Simulation summary

- orthorhombic potassium gold carbide (KAuC) (space group Cmcm): r2SCAN meta-GGA bulk modulus K 37 GPa
- hcp hafnium: r2SCAN meta-GGA bulk modulus K 111 GPa [experiment: bulk modulus = 109 GPa]
- hexagonal intermetallic ErScNi (space group P-62m): r2SCAN meta-GGA bulk modulus K 77 GPa
- Li2Pt6Ru3IrO12 (space group P312): r2SCAN meta-GGA bulk modulus K 179 GPa
- Cs2Cu2SnSe2S2 (space group Ima2): r2SCAN+rVV10 bulk modulus K 32 GPa
- tetragonal Np4Zr5C5N4 (space group I4/mmm): r2SCAN meta-GGA bulk modulus K 199 GPa
- orthorhombic gadolinium oxycarbonate (Gd2O2(CO3)) (space group Cmcm): r2SCAN meta-GGA bulk modulus K 134 GPa
- Ni18Ge7Si2 (space group R3m): r2SCAN meta-GGA bulk modulus K 149 GPa
- orthorhombic Ca3Si2B15 (space group Cmmm): r2SCAN meta-GGA bulk modulus K 131 GPa
- monoclinic calcium rhodium oxide (CaRhO3) (space group P21/m): r2SCAN meta-GGA bulk modulus K 158 GPa
- MnIr2 (space group Cmcm): r2SCAN meta-GGA bulk modulus K 242 GPa
- tetragonal lanthanum cerium nickel oxide (La2CeNiO6) (space group P4/mmm): r2SCAN+U bulk modulus K 151 GPa